{"formula": "pyrochlore Sc₂Mn₂O₇", "xc": "DFT-r2SCAN", "calculated direct gap Eg^dir [eV]": 2.28}
{"formula": "monoclinic wolframite NbScO₄", "xc": "DFT-r2SCAN", "calculated direct gap Eg^dir [eV]": 4.05, "observed": "optical gap 4.8 eV (from a fit with excitons, not a Tauc plot, at room temperature, by diffuse reflectance, on a powder)"}